First-principles data

According to PBE+D3(BJ), BiInSe3 [R3m] has an enthalpy of formation of -0.45 eV atom⁻¹.
At the PBEsol level, Pt2GeSi [P21] shows an enthalpy of formation of -0.46 eV atom⁻¹.
At the PBEsol level, In3GaAlPAs4 [Cm] shows an enthalpy of formation of -0.26 eV atom⁻¹.
At the PBE+D3(BJ) level, Rb2CdCl4 (rubidium tetrachlorocadmate) [I4/mmm] shows an enthalpy of formation of -1.73 eV atom⁻¹.
At the PBE level, monoclinic copper(II) fluoride shows an enthalpy of formation of -1.48 eV atom⁻¹. When it is measured, the formation enthalpy is -128.8 kcal/mol (single crystal, 298.15 K, fluorine combustion calorimetry).
According to revPBE, BN (boron nitride) [P-6m2] (remark: doubtful: it includes the strain energy of another functional's geometry) has an enthalpy of formation of -1.13 eV atom⁻¹. As measured, BN (hexagonal, P63/mmc) has a formation enthalpy of -254.4 kJ/mol (298 K).
At the PET-OMAD-S (machine-learned potential) level, Sn2Ge5C [Pm] shows an enthalpy of formation of 0.50 eV atom⁻¹.
According to PBEsol, MgHg2Te3 [I-4m2] has an enthalpy of formation of -0.36 eV atom⁻¹.
At the SevenNet-l3i5 (machine-learned potential) level, CoZnTe2 [P-3m1] shows an enthalpy of formation of -0.15 eV atom⁻¹.
According to PET-OMAD-S+D3(BJ) (machine-learned potential), a two-dimensional (2D) nanosheet of MgHgI4 [P2_1/m] (1 monolayer) has an enthalpy of formation of -0.82 eV atom⁻¹.
According to PET-OMat-S (machine-learned potential), VSnS2Se2 [Pm] (remark: doubtful: it includes the strain energy of another functional's geometry) has an enthalpy of formation of -0.46 eV atom⁻¹.
At the LAK level, Ta3C2N [R32] shows an enthalpy of formation of -0.57 eV atom⁻¹.
At the PET-OMat-S (machine-learned potential) level, Ta4CuPt3Al8 [Immm] shows an enthalpy of formation of -0.24 eV atom⁻¹.
At the PBEsol level, YGa2 [P6/mmm] (remark: doubtful: it includes the strain energy of another functional's geometry) shows an enthalpy of formation of -0.69 eV atom⁻¹. Measurements on it find a formation enthalpy of -204.3 kJ/mol (powder, high-temperature direct synthesis calorimetry).
At the SevenNet-0 (machine-learned potential) level, In4Al3GaN8 [Pm] shows an enthalpy of formation of -0.50 eV atom⁻¹.
According to MS2, Cd4ZnSe5 [Cm] (remark: doubtful: it includes the strain energy of another functional's geometry) has an enthalpy of formation of -0.58 eV atom⁻¹.
At the PBE+D3(BJ) level, a two-dimensional (2D) nanosheet of Hf3SSe3Te2 [Cm] (1 monolayer) shows an enthalpy of formation of -1.10 eV atom⁻¹.
According to PBEsol, InTe (indium monotelluride) [C2/m] has an enthalpy of formation of -0.27 eV atom⁻¹. Measurements on InTe (I4/mcm) find a formation enthalpy of -71.2 kJ/mol, or -0.369 eV/atom (298.15 K, direct synthesis in a calorimetric bomb).
At the PET-MAD-S 1.6 (machine-learned potential) level, BaIn4 [I4/mmm] shows an enthalpy of formation of -0.53 eV atom⁻¹.
According to SevenNet-0+D3(BJ) (machine-learned potential), Cu4InGa3O8 [P-3m1] has an enthalpy of formation of -1.29 eV atom⁻¹.
At the PBEsol level, Ta2NbC3 [I4/mmm] shows an enthalpy of formation of -0.67 eV atom⁻¹.
At the SCAN level, Mg4AsBr5 [P-62m] shows an enthalpy of formation of -1.43 eV atom⁻¹.
At the vdW-DF-cx level, Nb2Si3C5 [Imm2] (remark: doubtful: it includes the strain energy of another functional's geometry) shows an enthalpy of formation of 0.16 eV atom⁻¹.
According to PBE, Hg4ZnSe5 [R3m] has an enthalpy of formation of -0.28 eV atom⁻¹.
At the PET-OMat-S (machine-learned potential) level, WCrN2 [P3m1] shows an enthalpy of formation of -0.43 eV atom⁻¹.
According to RPBE, TaNbTe8 [P422] has an enthalpy of formation of -0.27 eV atom⁻¹.
At the PBEsol level, La4N3H3 [P2/m] shows an enthalpy of formation of -1.10 eV atom⁻¹.
According to vdW-DF2, ZnCd3O4 [P-43m] has an enthalpy of formation of -1.43 eV atom⁻¹.
According to PBE+D3(BJ), BiSb3SeTe5 [Cm] has an enthalpy of formation of -0.16 eV atom⁻¹.
At the SevenNet-0 (machine-learned potential) level, Cs3KP2O6F2 [Pmn21] shows an enthalpy of formation of -2.43 eV atom⁻¹.
According to PET-OMAD-S (machine-learned potential), β-molybdenum ditelluride (remark: doubtful: it includes the strain energy of another functional's geometry) has an enthalpy of formation of -0.23 eV atom⁻¹. Measurements on it find a formation enthalpy of -84 kJ/mol (powder, 298.15 K, quoted from O'Hare and Hope).
According to PBEsol+D3, Ge3Si3N8 [Pm] has an enthalpy of formation of -0.83 eV atom⁻¹.